Simulation summary

Task: estimate the DFT-r2SCAN result for cubic ordered Mg0.75Zn0.25Te (P-43m).
Answer: theoretical smallest direct gap 2.420 eV

Q: What does LMBJ give for Ca4SSe3 (Cmmm) (-3.6% biaxial strain in the (001) plane, other dimensions held)?
A: The theoretical smallest direct gap is 2.711 eV.

Q: What does SCAN0 give for tetragonal ordered In0.5Ga0.5N (P-4m2) ((100) biaxial strain, ε = -1%)?
A: The theoretical smallest direct gap is 2.260 eV.
Experiment gives In0.5Ga0.5N (alloy, wurtzite, P63mc) a band gap of 1.75 eV (film, 295 K, optical absorption).

Q: What does M11-L give for CdZn2S2Se (P3m1)?
A: The theoretical smallest direct gap is 1.431 eV.

Q: What does DD-RSH-CAM give for VCoSi (F-43m) (+2.4% biaxial strain in the (001) plane)?
A: The theoretical smallest direct gap is 1.310 eV.

Task: estimate the DFT-HSE06 result for monoclinic ordered CuGaS0.5Te1.5 (C2).
Answer: theoretical smallest direct gap 1.452 eV

Q: What does DFT-HSE06 give for monoclinic CaAl2O4 (P2_1/m)?
A: The theoretical smallest direct gap is 6.925 eV.

Q: What does B3LYP give for cubic Sr2FeH6 (Fm-3m)?
A: The theoretical smallest direct gap is 4.083 eV.

Q: What does DFT-HSE06 give for cubic perovskite RbZnF3 (Pm-3m)?
A: The theoretical smallest direct gap is 7.685 eV.

Task: estimate the DFT-HSE06 result for tetragonal RbK2H2F (I4/mmm) ((001) biaxial strain, ε = -0.75%).
Answer: theoretical smallest direct gap 4.960 eV

Task: estimate the DFT-HSE06 result for AlTaO4 (F-43m).
Answer: theoretical smallest direct gap 6.449 eV

Q: What does DD-RSH-CAM give for tetragonal ordered Cs0.5Rb0.5MgAs (P4mm) (in the unit cell of CsRbMg2P2)?
A: The theoretical smallest direct gap is 2.302 eV.

Task: estimate the DFT-HSE06 result for rhombohedral LaYO3 (R-3).
Answer: theoretical smallest direct gap 5.898 eV

Q: What does DSH give for hexagonal KInO2 (P6_3/mmc) (under biaxial strain of +2% in the (11-20) plane, other dimensions fixed)?
A: The theoretical smallest direct gap is 4.981 eV.

Task: estimate the BLYP result for orthorhombic NaIn2I3 (Immm).
Answer: theoretical smallest direct gap 2.328 eV

Q: What does DFT-PBEsol give for chalcopyrite CuGaSe2 (I-42d) (+0.8% uniaxial strain along [100]) (remark: doubtful: the gap is so narrow that the bands may be crossed or inverted)?
A: The theoretical smallest direct gap is 0.109 eV.
When unstrained CuGaSe2 (chalcopyrite, I-42d) is measured, the band gap is 1.67 eV.

Task: estimate the B3LYP result for MgPb2Se3 (P-3m1) (+2.4% biaxial strain in the (0001) plane).
Answer: theoretical smallest direct gap 1.436 eV

Q: What does DFT-HSE06 give for monoclinic ordered In0.5Ga0.5As (Cm) ((001) biaxial strain, ε = +0.75%)?
A: The theoretical smallest direct gap is 0.624 eV.
Measurements on unstrained In0.5Ga0.5As (alloy, F-43m) find a band gap of 0.81 eV.

Task: estimate the HISS result for tetragonal Sr4PbSe5 (I4/m) (in the unit cell of Sr4PbS5).
Answer: theoretical smallest direct gap 2.839 eV

Q: What does DFT-HSE06 give for hexagonal CsPbCO3F (P-6m2)?
A: The theoretical smallest direct gap is 5.018 eV.

Q: What does PBEsol+U give for orthorhombic ZnTiO3 (Cmc2_1)?
A: The theoretical smallest direct gap is 2.817 eV.
In the lab, ZnTiO3 (R-3) shows a band gap of 3.06 eV.

Task: estimate the HSEsol result for hexagonal RbScTe2 (P6_3/mmc).
Answer: theoretical smallest direct gap 2.203 eV

Task: estimate the HSE06+D3(BJ) result for trigonal SnPtS4 (P-3m1) (+4.5% [1-100] uniaxial strain).
Answer: theoretical smallest direct gap 2.022 eV

Q: What does evGW@r2SCAN give for MgSnO3 (R32)?
A: The theoretical smallest direct gap is 5.233 eV.

Q: What does DFT-HSE06 give for tetragonal YGaV2O8 (I-4) (in the unit cell of YScV2O8)?
A: The theoretical smallest direct gap is 3.251 eV.

Task: estimate the DFT-r2SCAN result for rhombohedral ordered CdS0.2Se0.2Te0.6 (R3m) (-1.6% [0001] uniaxial strain).
Answer: theoretical smallest direct gap 0.649 eV

Task: estimate the B3LYP result for triclinic LuMoO4Cl (P-1).
Answer: theoretical smallest direct gap 4.754 eV

Q: What does DFT-HSE06 give for rhombohedral Pb4HgSe3Te2 (R3m) (remark: doubtful: the cells may differ in a second way, such as a distortion that only some of them made, so their differences needn't come from the stated change)?
A: The theoretical smallest direct gap is 1.058 eV.

Task: estimate the HLE17 result for tetragonal BaS3 (P-42_1m) ((001) biaxial strain, ε = +1.5%).
Answer: theoretical smallest direct gap 2.139 eV
Measurements on BaS3 (P-421m) find an optical gap of 2.6 eV (give or take 0.1, at room temperature, from a Tauc plot of transmittance, on a polycrystalline film).

Task: estimate the DFT-HSE06 result for rhombohedral B5P3AsSb (R3m) (applied [1-100]–[0001] shear of +3.6%).
Answer: theoretical smallest direct gap 2.453 eV, energy relative to the unstrained cell 6.682 meV/atom and shear stress 4.460 GPa

Q: What does GW (G0W0 from HSE06) give for triclinic MgBi4O8 (P-1) ((001) biaxial strain, ε = +1%)?
A: The theoretical smallest direct gap is 2.564 eV.

Q: What does DD-PBE0 give for ThTlInF6 (P-6) (+3% biaxial strain in the (0001) plane)?
A: The theoretical smallest direct gap is 4.451 eV.